Simulation summary

## Co3NiZr2 (R-3m, No. 166)
DFT (PBEsol) results
DOS near EF (about ±0.2 eV): 1.236 states/eV per atom

## SrMg2Pt (Cmcm)
DFT-LDA results
DOS near EF (about ±0.2 eV): 0.536 states/eV per atom

## Mg4Bi3SbO14 (C2/m)
DFT (PBEsol) results
mean atomic volume: 12.3 A^3/atom

## AsB2GaN2 (Fmm2, No. 42)
HSE06 hybrid DFT results
calculated minimum direct energy gap: 1.877 eV

## F6NaTa (P4_2/mcm, No. 132), +4.5% shear strain between [001] and [110]
HSE06+BSE results
lowest direct exciton binding energy: 3.888 eV
energy of the lowest optically active exciton: 5.823 eV
n(589 nm) with excitonic effects: 1.528

## AuNi2Te6 (P-31m, No. 162)
DFT (PBEsol) results
C33: 79.61 GPa
C44: 29.90 GPa
ν_VRH: 0.299
polycrystalline longitudinal elastic wave velocity vl: 3.554 km s⁻¹
transverse elastic wave velocity in the polycrystal: 1.903 km s⁻¹
θD^el: 221.9 K

## GeSe (Pm-3m, No. 221)
r2SCAN meta-GGA results
mean atomic volume: 20.7 A^3/atom
measured: GeSe (Pnma): volume 22.57 Å³/atom (diffraction)

## KNaO4Zn3 (Cm, No. 8), +2.25% biaxial strain in the (001) plane
DFT (PBEsol) results
strain energy per atom: 3.858 meV per atom
average in-plane stress (tensile positive): 2.131 GPa